Calculated properties

Task: estimate the PBE+D3 result for wurtzite HgTe (space group P63mc) (remark: doubtful).
Answer: volume 35.3 Å³ per atom
Experiment gives HgTe (F-43m) a volume of 33.85 Å³/atom (diffraction).